Computed values

crystal  symmetry  system  expt.  functional  remark  result
SnAg (110) surface  I4/m  22.5 Å film  -  PBEsol  -  calculated band gap 0.00 eV
MnNa2TeO6  R3  Fe incorporated on the Mn sublattice (Fe_Mn), 1 in 4  -  r2SCAN  doubtful  net spin moment of the cell 13 μB; largest spin moment on one atom 3.416 μB
CeTi2O6  P-31m  -  CeTi2O6 (C2/m): band gap = 2.7 eV  LDA+U  -  calculated smallest direct gap 2.161 eV
Co5Ru2 (0001) surface  R-3m  14.2 Å film  -  PET-OMat-S (machine-learned potential)  -  surface energy 2.21 J/m2
In3Cu2Co2Sb3  P3m1  (11-20) surface, 6.2 Å film  -  HSE06  -  calculated band gap 0.00 eV
In2AlP3  P21  neutral P vacancy (next to 3 Al and 1 In), 24-atom cell  -  SCAN0  -  calculated widest gap near the Fermi level 0.605 eV; calculated gap between filled and empty levels 0.000 eV
Sn2HfGeO8  P-4m2  -  -  r2SCAN  -  lattice constant a 3.910 Å; lattice constant c 10.16 Å
SnInHf4  P4/mcc  Nb incorporated on the Hf sublattice (Nb_Hf), 1 in 16  -  HSE06  -  density of states within about 0.4 eV of the Fermi level 0.453 states/eV per atom
ordered HfS1.2Se0.8  C2/m  -  HfS1.2Se0.8 (alloy, CdI2-type layered hexagonal, P-3m1): band gap = 1.66 eV (300 K, optical absorption)  HSE06+D3(BJ)  -  calculated band gap 1.51 eV
TiErGe  -  (001) film, about 8 Å thick, with Gd for the outermost Er  -  PBEsol  -  density of states within about 0.2 eV of the Fermi level 0.786 states/eV per atom; spin polarisation near the Fermi level 25.13 %; largest spin moment on one atom 6.957 μB
SnCaBa2Te4  P2/m  neutral missing Te atom (v_Te) (next to 3 Ba, 2 Ca and 1 Sn), 32-atom cell, from the pure elements  -  SOGGA  doubtful: it includes the strain energy of another functional's geometry  defect formation energy 3.51 eV
TaHfS2Se2  Cm  sheet, 1 layer  -  r²SCAN+rVV10  doubtful  work function 4.97 eV